Calculated properties

Zr2TcAg [P4/mmm]
functional: PBE
mean atomic volume: 19 Å³ per atom

NaZrHO2 [P4mm]
functional: r2SCAN+rVV10
formation energy from the elements: -2.2 eV atom⁻¹

lambda-Ta2O5 [Pbam]
functional: HSE06
calculated minimum vertical gap between the valence and conduction bands: 3.76 eV
measured: Ta2O5 (Amm2): band gap 4.0 eV (powder, diffuse reflectance)

BaSrSi4 [P6/mmm]
functional: r²SCAN
net spin moment: 0.0 μB per atom

HfSiO [P4/nmm]
functional: r²SCAN
net spin moment: 0.0 μB per atom

NaVWO6 [Ima2]
functional: r²SCAN
formation energy from the elements: -2.3 eV atom⁻¹

Dy3AgSiSe7 [P63]
functional: r2SCAN+rVV10
formation energy from the elements: -1.5 eV atom⁻¹

Rb2BaCeO4 [C2/m], temperature: 300
functional: Boltzmann equation in PET-OMat, on a structure that the potential relaxed and DFT didn't
proportion of lattice thermal conductivity due to interband phonon tunnelling at 300 K (Boltzmann transport, machine-learned interatomic potential): 12 %
4ph share of the total scattering rate of heat-carrying phonons at 300 K (phonon BTE with an ML potential): 10 %
phonon mean free path at which the normalized cumulative κL reaches 0.5 (BTE with an MLFF, T = 300 K): 11.7 nm

Li5SrSi2 [R-3m]
functional: r²SCAN
net spin moment: 0.0 μB per atom

AgNbO3 [R-3]
functional: r2SCAN+rVV10
net spin moment: 0.0 μB per atom

BiTaBr2F6 [C2]
functional: r2SCAN+rVV10
chain binding energy: 171 meV/Å

Al3PS3 [Pmm2]
functional: a calculation of effective masses (r2SCAN on HSE06's structure, without spin-orbit coupling)
r²SCAN mean hole effective mass mh*: 1.37 m0
conduction-band density of states effective mass: 0.47 m0
electron effective mass in the lightest direction: 0.22 m0
maximum directional electron effective mass: 0.80 m0
CB to CB+1 separation ΔE at the CBM k-point: 0.97 eV
valence-band DOS effective mass: 4.13 m0